Sn2H3CPO3Cl2 (P-1): calculated and measured properties

Volume. Experiment gives 16.33 Å³/atom (293 K, diffraction). Calculations give 15.88 Å³/atom with r²SCAN+rVV10.